* La3Y2Ta2O12 in Cm: HSE06 (remark: doubtful: a missing or small moment may come from starting with too little spin, or none) computed energy band gap 0.00 eV
* In3AsS3 in Cm, +3% uniaxial strain along [001]: HSE06 (remark: without LO-TO splitting) top zone-centre optical mode 350 cm^-1
* KMg4Sb3 in R-3m, +3% biaxial strain in the (0001) plane, other dimensions held: r2SCAN energy difference ΔE with respect to the unstrained lattice 15.24 meV/atom, average in-plane stress (σ_xx + σ_yy)/2 (tensile > 0) 2.490 GPa
* Sn4STe3 in R-3m, -1% uniaxial strain along [11-20]: HSE06 computed energy band gap 0.00 eV
* ZrSnSSe3 in Cm: HSE06+D3(BJ) computed energy band gap 1.00 eV
* cubic BaSnO3 in Pm-3m: HSE06 volume 14.0 Å³/atom [observed: volume = 13.87 Å³/atom (diffraction)]
* magnesium gallium selenide (MgGa₂Se₄) in P4̄2m: PBEsol (remark: doubtful) average ε_∞ 6.998, static refractive index n(0) averaged over directions 2.645
* TiPtS₂Se₂ in P3m1, [11̄00] axis strained uniaxially by -2%: HSE06+D3(BJ) computed minimum direct band gap 0.498 eV, energy difference ΔE with respect to the unstrained lattice 3.376 meV/atom, uniaxial stress (tension positive) -2.797 GPa
* BaB₂SiS₆ in P1: PBEsol volume 18.6 Å³/atom
* Sc₃Ga₂N₅ in C2/m: PBEsol minimum optical phonon frequency ω_min at the Γ point (imaginary modes negative) 112.9 cm^-1, average ε_∞ 9.468, average lattice thermal conductivity at 300 K 5.247 W/mK, orientation-averaged phonon thermal conductivity at 300 K for isotopically pure material 5.256 W/mK, static refractive index n(0) averaged over directions 3.077
* Mg₄MnRu₃Al₄ in Immm: PBEsol crystal density 4.282 g/cm³, mean nearest-neighbor separation 2.562 Å, lattice constant a 5.696 Å, unit cell dimension b 8.230 Å, unit-cell edge length c 9.320 Å, mean interatomic distance between ruthenium and its 10 nearest neighbouring atoms 2.656 Å
* TaAu₅ in C2/m: HISS+SOC volume 17.3 Å³/atom
* BiGaSO₆ in P312: mTASK computed energy band gap 3.73 eV
* Ti₂HgI₂Br₂ in C2/m: r2SCAN highest Γ-point phonon frequency of the simulation cell 294.5 cm^-1, excess enthalpy over a mechanical mixture of C2/m Ti₂HgBr₄ and C2/m Ti₂HgI₄ 2.449 meV/atom
* BI3 in P63/m, at 4 GPa: HSE06+D3 computed energy band gap 3.08 eV
* MnO in R3m, on the lattice of CoO: PBEsol mean nearest-neighbor separation 1.843 Å, ⟨d⟩ from the Mn site to its 4 NNs 1.900 Å
* cobalt monogermanide (CoGe) in Pnma, ε_biax = -3% in the (010) plane: PBEsol DOS within ~0.2 eV of E_F 0.854 states/eV per atom, energy difference ΔE with respect to the unstrained lattice 8.715 meV/atom, average in-plane stress (σ_xx + σ_yy)/2 (tensile > 0) -2.601 GPa
* CuGa₇ in Fm3̄m: PBEsol (remark: without LO-TO splitting) top zone-centre optical mode 181 cm^-1
* MoZr2TiN4 in Pmm2: r2SCAN volume 10.9 Å³/atom
* Ba₂Al₄Si₃Ge in P4̄m2: PET-MAD-S 1.6 (machine-learned potential) (remark: without LO-TO splitting) top zone-centre optical mode 319 cm^-1
* Mg₄BiSbAs₂O₁₂ in Amm2: r2SCAN crystal density 4.917 g/cm³, mean nearest-neighbor separation 1.857 Å, lattice constant a 5.364 Å, unit cell dimension b 7.881 Å, unit-cell edge length c 12.30 Å, mean interatomic distance between bismuth and its 4 nearest neighbouring atoms 2.227 Å
* SnGe₅C₂ in Cmm2: LDA minimum optical phonon frequency ω_min at the Γ point (imaginary modes negative) 88.26 cm^-1
* CoAl₇ in P2/m: PBEsol DOS within ~0.2 eV of E_F 0.458 states/eV per atom, Hill shear modulus 40.51 GPa, Young's modulus (Voigt–Reuss–Hill average) 107.4 GPa, polycrystalline Poisson's ratio ν (Hill average) 0.326, speed of sound (longitudinal, polycrystalline) 6.721 km/s, v_t (polycrystal) 3.417 km/s
* In₆SbPTe₄ in C2/m: AM05 DOS within ~0.4 eV of E_F 0.311 states/eV per atom
* HgB₂C₈N₈ in P3̄m1, ε_biax = +3% in the (0001) plane: HSE06+D3 (remark: without LO-TO splitting) top zone-centre optical mode 2407 cm^-1
* SrTaIr₂Al in I4̄m2: r2SCAN volume 20.1 Å³/atom
* Mg2HfO4 in Pbam: SCAN0 computed energy band gap 7.05 eV
* Tl₂BaSn₂Te₄ in C2/m, [010] axis strained uniaxially by -1.5%: r2SCAN energy difference ΔE with respect to the unstrained lattice 1.063 meV/atom, uniaxial stress (tension positive) -0.619 GPa
* BaPd₂Sn in C2/m: HSE06 volume 26.0 Å³/atom
* KTaP₂ in I4̄2d: PBEsol (remark: doubtful: the cell is unstable against strain in DFT) c11 47.97 GPa, c12 19.99 GPa, c13 19.11 GPa, c33 22.49 GPa, c44 -8.19 GPa
* Ti₂Ni in I4/mcm, in the Hf₂Ni lattice: r2SCAN minimum optical phonon frequency ω_min at the Γ point (imaginary modes negative) 56.13 cm^-1
* Cs₂ScGaTe₄ in C2: PBEsol volume 40.6 Å³/atom